- YLa3I2O12Cl2 [P21212, No. 18], compare: mixture: DFT (LDA) volume in LDA 14.94 Å³ per atom, formation energy in LDA -2.300 eV per atom
- LuScNi3B6 [Amm2]: DFT (r2SCAN) formation energy -0.62 eV per atom
- BaCdAsH [P3m1]: hybrid DFT (HSE06) calculated least direct gap 1.69 eV
- InBaKBr4 [Cc, No. 9]: G0W0 with spin-orbit coupling calculated band gap 5.14 eV
- ZnBaPF [P4/nmm, No. 129]: DFT (r2SCAN) change of the mean refractive index with pressure 1.87 10⁻³ per GPa, largest stress-optic coefficient 21.56 per TPa, largest acousto-optic figure of merit for longitudinal sound 12.8 10⁻¹⁵ s³/kg
- NbTiO3N [P-1, No. 2]: DFT (r2SCAN) volume 10.2 Å³ per atom
- NaSH [P4mm, No. 99]: hybrid DFT (HSE06) calculated band gap 3.50 eV
- HoZn [Pm-3m]: DFT (r2SCAN) (remark: 4f moments left out) magnetic moment 0.00 μB per atom; vs observed: saturation moment per atom = 4.22 μB (CsCl-structure, 4.2 K)
- CaScO2 [I41/amd]: DFT (r2SCAN) volume 12.2 Å³ per atom
- ZnBeRh3Si [P3m1, No. 156]: phonons alone in r2SCAN, at 300 K mean free path of electrons at 300 K in r2SCAN 39.0 nm
- SrO2 [I4/mmm]: DFT (r2SCAN) formation energy -2.10 eV per atom; vs observed: formation enthalpy = -153.6 kcal/mol (298 K)
- CdI2-type RhTe2: DFT (r2SCAN) width of the hyperbolic range of photon energy 0.00 eV, chroma C* 4, lightness L* 77, redness a* 0.00, yellowness b* -4, least plasma energy over polarisations 3.91 eV
- Ag2Na [Fd-3m, No. 227]: DFT (r2SCAN) density 6.39 g/cm³, energy above competing phases -43 meV/atom, cohesive energy 2.35 eV/atom, states at Fermi level 0.27 per eV per atom
- NaHSe [R3m, No. 160]: r2SCAN+rVV10 density 3.02 g/cm³, energy above competing phases -44 meV/atom, cohesive energy 2.76 eV/atom
- Pd2SBr2 [I41/amd]: an independent-particle absorption spectrum (r2SCAN+rVV10, shifted to HSE06's gap) (remark: by direct transitions alone, 0.39 eV above the indirect gap) photon energy at which absorption reaches 1 per μm 2.35 eV
- PtRb2H3Br3 [P31m, No. 157]: r2SCAN, static, by perturbation theory powder's static d 4.14 pm/V, largest static d for like polarisations 8.31 pm/V
- KOCN [Amm2, No. 38]: DFT (r2SCAN) magnetic moment 0.00 μB per atom
- AlScSb2O6 [R3, No. 146]: HSE06+D3 calculated band gap 3.85 eV
- AlNa3F6 [Pa-3, No. 205], ISPIN = 1: r2SCAN+rVV10 calculated least direct gap 6.99 eV
- NbTi2N3 [Immm, No. 71]: DFT (r2SCAN) volume 9.9 Å³ per atom
- PtRe [P4/mmm, No. 123]: DFT (r2SCAN) formation energy 0.03 eV per atom
- TlF [Fm-3m, No. 225]: rev-vdW-DF2 volume 22.0 Å³ per atom; vs observed: TlF (Pma2): volume = 20.52 Å³/atom (diffraction)
- BaSeO3 [P21/m, No. 11]: r2SCAN+rVV10 highest vibration at Γ, without the longitudinal shift 805 cm⁻¹, strongest Raman line between 700 and 1400 cm⁻¹ 805 cm⁻¹, scattering efficiency of the strongest Raman line between 700 and 1400 cm⁻¹ 219.7 10⁻⁹ per cm and steradian, scattering efficiency of all the Raman lines between 700 and 1400 cm⁻¹, longitudinal ones aside 367.2 10⁻⁹ per cm and steradian, share of the strongest Raman line between 700 and 1400 cm⁻¹ in the spectrum's area 39 %
- HgCl2 [Pnma]: optB86b-vdW volume 27.2 Å³ per atom; vs observed: volume = 27.37 Å³/atom (diffraction)
- Cu2PdNi [Fm-3m, No. 225]: DFT (r2SCAN) formation energy 0.04 eV per atom
- GaFeNa2Te4 [I-42m, No. 121]: r2SCAN+rVV10 formation energy -0.54 eV per atom
- SbOCl [Pnma, No. 62]: r2SCAN+D4 volume 23.4 Å³ per atom; vs observed: SbOCl (P21/c): volume = 22.66 Å³/atom (diffraction)
- V4TiB4P3 [P-6m2, No. 187]: DFT (r2SCAN) resistivity at 300 K of a square wire 8 nm wide in r2SCAN 33.5 μΩ cm
- Ga4YbLi [P-6m2, No. 187]: DFT (r2SCAN) volume 18.4 Å³ per atom
- GaSrGeH [P3m1, No. 156]: G0W0 with spin-orbit coupling calculated band gap 1.24 eV
- γ-ZrH: DFT (r2SCAN) phonon-limited resistivity at 300 K 24.6 μΩ cm
- TcWSb [F-43m, No. 216]: r2SCAN, at 300 K with vibrations volume at 300 K with vibrations by r2SCAN 19.23 Å³ per atom